1. monoclinic C10 Cr1 Ti8 W1 (#12), point defect $\mathrm{V_{Ti}}^{0}$ (site 2 of 4), 40-atom cell, from the pure elements: DFT (PBEsol) (remark: doubtful) defect formation enthalpy ΔH$_{f}$ 8.98 eV
2. LiI (Fm-3m), (110) surface, 8.4 Å film: LDA (VWN) (remark: doubtful: it includes the strain energy of another functional's geometry) surface formation energy 0.28 J/m2
3. monoclinic Cu3 Pt2 (#6), point defect $\mathrm{N_{i}}^{0}$, 30-atom cell: DFT (r2SCAN) maximum host-atom displacement Δr$_{max}$ 0.157 angstrom
4. monoclinic Cu2 In1 S2 Se1 (#9), point defect $\mathrm{Sb_{Se}}$, 1 in 6: DFT (PBEsol) substitution energy 1.08 eV
5. trigonal Ni1 S1 Te1 (#156): r²SCAN+D3(BJ) volume per atom 18.4 A^3/atom
6. trigonal LiNbO$_{3}$, point defect $\mathrm{S_{O}}$, 1 in 24: MACE-MPA-0+D3(BJ) (machine-learned potential) substitution energy 3.42 eV
7. Ga3Al4P6As (R3m), neutral Cu interstitial, 56-atom cell: hybrid DFT (HSE06) calculated largest energy gap near the Fermi level 1.426 eV, calculated HOMO-LUMO energy gap ΔE$_{HL}$ 0.000 eV
8. tetragonal Pd5 Se8 (#119), point defect $\mathrm{Se_{i}}^{0}$, 26-atom cell: DFT (r2SCAN) maximum host-atom displacement Δr$_{max}$ 2.225 angstrom
9. monoclinic Cd1 S3 Te1 Zn3 (#8), (010) surface plane, 5.9 Å film: HSE12s E$_{vac}$ − E$_{CBM}$ 3.24 eV
10. cubic Au1 In2 Pd1 (#225), (110) surface plane, 4.7 Å film: DFT (PBEsol) (remark: doubtful) N(E) within ~0.2 eV of E$_{F}$ 0.365 states/eV per atom
11. Ag3 O4, (010)-oriented slab, about 9 Å thick, with N for the outermost O: DFT (PBEsol) calculated electronic band gap 0.00 eV
12. orthorhombic Pb6 Se3 Sn2 Te5 (#38), point defect $\mathrm{Pb_{i}}^{0}$, 32-atom cell, from the pure elements: LAK (remark: doubtful: it includes the strain energy of another functional's geometry) defect formation enthalpy ΔH$_{f}$ 3.27 eV
13. orthorhombic Br5 Fr4 Rb1 (#71), (010) surface plane, 10.9 Å film: optPBE-vdW valence band maximum below the vacuum level 5.69 eV
14. tetragonal O4 Si1 Ti1 (#113), (001) surface plane, 11.4 Å film: DFT (LDA) valence band maximum below the vacuum level 5.53 eV
15. monoclinic C2 Ge1 Si4 (#8), point defect $\mathrm{V_{Si}}^{0}$ (site 6 of 8), 42-atom cell, from the pure elements: SevenNet-l3i5 (machine-learned potential) (remark: doubtful: it relaxed to a cell whose proportions differ from the given one's by over 8%) defect formation enthalpy ΔH$_{f}$ -0.64 eV
16. hexagonal Br3 Cs1 Mg1 (#194), (10$\bar{1}$0) surface plane, 6.5 Å film: HISS calculated direct gap E$_{g}$,dir 5.903 eV
17. rhombohedral H2 S2 Se1 Th2 (#166): HSE06+D3(BJ) calculated direct gap E$_{g}$,dir 3.585 eV
18. tetragonal Rh2 Ru1 (#139), (001) surface plane, 22.7 Å film: DFT (LDA) (remark: doubtful: it includes the strain energy of another functional's geometry) surface formation energy 2.86 J/m2
19. Sb2 Se1 Te2, point defect $\mathrm{Te_{Se}}^{0}$ in a sheet, 20-atom cell: LAK calculated largest energy gap near the Fermi level 0.844 eV, calculated HOMO-LUMO energy gap ΔE$_{HL}$ 0.844 eV
20. Nowotny–Juza LiZnAs, (110) surface plane, 8.3 Å film: HISS+SOC calculated electronic band gap 1.97 eV [experiment: bulk LiZnAs (F-43m): band gap = 1.51 eV (300 K, optical absorption edge)]
21. cubic Co1 Ge1 Nb1 (#216), (110) surface plane, 10.0 Å film: hybrid DFT (HSE06) E$_{vac}$ − E$_{CBM}$ 4.05 eV
22. rhombohedral Al5 Ga1 In1 P7 (#160), point defect $\mathrm{V_{Al}}^{0}$ (site 2 of 5), 42-atom cell: DFT (PBEsol) (remark: doubtful) calculated largest energy gap near the Fermi level 0.691 eV
23. tetragonal Co2 Fe1 Rh1 (#119), point defect $\mathrm{Ni_{Rh}}$, 1 in 8: PBEsol+DMFT maximum PM-phase persistent d-shell moment 2.161 μB, largest equal-time local magnetic moment of any d shell 2.585 μB
24. Sc3Sb2S (P-3m1), (10-10) surface, 13.6 Å film: DFT (r2SCAN) average nearest-neighbor distance 2.711 angstrom, slab thickness between the outermost nuclei 12.98 angstrom, shortest interatomic contact 2.453 angstrom